DFT results

Compound & Symmetry & System & Functional & Remark & Result & experiment \\
\hline
magnesium monoxide & - & atomically thin sheet & DFT-PBE & - & average nearest-neighbour interatomic distance 2.002 Å; thickness between the outermost atoms 0.000 Å; lattice parameter a 2.831 Å; mean distance d$_{avg}$ of the 4 nearest atoms from the Mg site 2.002 Å & - \\
AgLiCl$_{2}$ & R$\bar{3}$m & uniaxially strained by -0.5% along [0001] & MACE-MPA-0+D3(BJ) (machine-learned potential) & without LO-TO splitting & highest optical phonon frequency at Γ 290 cm-1 & - \\
dicalcium stannate & Pbam & - & DFT-PBEsol & - & longest Ca–neighbour distance in the first coordination sphere 2.765 Å & - \\
iron hemiboride & I4/mcm & - & LAK & - & magnetization M 1.56 μ_B/atom & saturation moment per atom 1.27 μB (extrapolated to 0 K) \\
diindium trioxide & R3m & - & CHGNet 0.3.0 (machine-learned potential) & - & cell volume per atom 14.1 Å³ per atom & In2O3 (R-3c): volume 12.61 Å³/atom (diffraction) \\
NaCl-type gallium mononitride & - & +1.6% uniaxial deformation along [111], cell otherwise fixed & DFT-r2SCAN & - & directional harmonic mean hole mass ⟨1/m$_{h}$*⟩⁻¹ 0.639 mₑ; strain energy 4.024 meV per atom; uniaxial normal stress (compression negative) 8.540 GPa & unstrained GaN (zincblende, wurtzite): hole mass 0.6 m_e (300 K) \\
MoNi & P4/mmm & - & DFT-PBE & - & ΔE$_{f}$ 0.01 eV atom⁻¹ & - \\
zinc monosulfide & P3m1 & ε$_{biax}$ = -1% in the (0001) plane & DFT-PBEsol & - & out-of-plane strain ε$_{⊥}$ for the (0001) orientation 0.663 % & - \\
monoclinic Nb6C5 & C2/m & - & DFT (LDA) & - & ΔE$_{f}$ -0.70 eV atom⁻¹ & - \\
RuCoNiSi$_{6}$ & I4mm & 1.5 GPa & DFT-PBEsol & - & cell volume per atom 13.3 Å³ per atom & - \\
PbTiO3 & Amm2 & - & DFT-PBE & - & computed E$_{g}$^dir 2.593 eV & - \\
potassium fluoride & Fm$\bar{3}$m & ε$_{biax}$ = +1.6% in the (001) plane & DFT-r2SCAN & - & lowest zone-centre optic mode frequency (negative when imaginary) 171.9 cm-1 & - \\
Ni$_{3}$Cu$_{3}$Sn$_{2}$ & R3m & 4.5 GPa & LDA (VWN) & - & density of states within about 0.2 eV of the Fermi energy 0.439 states/eV per atom & - \\
IrNiCuAl$_{3}$ & Cmcm & - & SevenNet-0 (machine-learned potential) & - & cell volume per atom 13.5 Å³ per atom & - \\
HfNb$_{2}$C$_{3}$ & C2/m & C2/m ordered phase, 44% dissimilar pairs & DFT (LDA) & - & computed E$_{g}$ 0.00 eV & - \\
Sc2Ge2Te5 & P-3m1 & - & DFT-PBE & - & electron effective mass 0.47 mₑ & - \\